Simulation summary

We ran HSE06 on cubic NaCu₃TiSe₄ (space group P4̄3m) and found that its theoretical Eg (direct) is 2.80 eV, its theoretical density is 4.65 g/cm³ and its energy above the convex hull of competing phases is -20 meV per atom. We ran HSE06 on rhombohedral FrLaO₂ (space group R3m) and found that its static dielectric constant κ is 23.3. We ran r2SCAN+rVV10 on orthorhombic Ba₂Bi₂Te (space group Immm) and found that its atomic volume is 39.6 Å³ per atom. We ran r2SCAN on monoclinic chromium diphosphide (CrP₂) (space group C2/c) and found that its net magnetic moment μ is 0.00 μB per atom. When rock-salt thorium mononitride (space group Fm3̄m) is calculated with r2SCAN, the minimum over directions of the r2SCAN phonon-limited resistivity ρ at 300 K is 21.23 μΩ cm, the resistivity ratio of the least conductive to the most conductive direction at the r2SCAN level is 1, the Ziman resistivity ρe-ph at T = 77 K (r²SCAN) is 2.64 μΩ cm, the r2SCAN relative temperature coefficient of the electron-phonon resistivity, d(ln ρ)/dT, at 300 K is 0.39 % per K, the Drude scattering time τ at 300 K is 5.2 fs and the r2SCAN plasma frequency is 6.67 eV. We ran r2SCAN on orthorhombic LaB₂N₂ (space group Cmmm) and found that its heat of formation is -1.22 eV/atom. We ran r2SCAN+rVV10 on cubic potassium thioantimonate (K₃SbS₄) (space group I4̄3m) and found that its net magnetic moment μ is 0.00 μB per atom. We ran r2SCAN on trigonal Ti₂₈Al₁₆N₁₇ (space group P3m1) and found that its theoretical density is 4.28 g/cm³, its energy above the convex hull of competing phases is 29 meV per atom, its cohesive energy is 5.74 eV/atom and its Fermi-level density of states is 0.41 per eV per atom. We ran scattering in proportion to the density of states in r2SCAN on beta-platinum(IV) oxide (space group Pnnm) (temperature: 600, doping: 21) and found that its thermoelectric power for 10²¹ electrons/cm³ at 600 K assuming a relaxation time inversely proportional to the density of states is -238 μV K⁻¹ and its p-type Seebeck coefficient S (p = 10²¹ cm⁻³, T = 600 K, τ⁻¹ ∝ DOS) is 159 μV K⁻¹. We ran rev-vdW-DF2 on rhombohedral Nb₇Mo₂Pd (space group R3̄m) and found that its heat of formation is -0.08 eV/atom. We ran r2SCAN on LaGaH (space group Cmcm) and found that its heat of formation is -0.74 eV/atom. We ran r2SCAN+rVV10 on cubic RbKSe (space group F4̄3m) and found that its net magnetic moment μ is 0.00 μB per atom. We ran r2SCAN on orthorhombic W₂BeB₂ (space group Immm) and found that its net magnetic moment μ is 0.00 μB per atom. We ran HSE06 on rhombohedral LiTl₂GaF₆ (space group R3̄m) and found that its theoretical E_gap is 5.98 eV. We ran r2SCAN+rVV10 on tetragonal AlHfTe (space group P4/nmm) and found that its atomic volume is 21.6 Å³ per atom. We ran r2SCAN on simple cubic barium bismuthate and found that its atomic volume is 16.7 Å³ per atom. In the lab, BaBiO3 (C2/m) shows a volume of 16.42 Å³/atom (diffraction).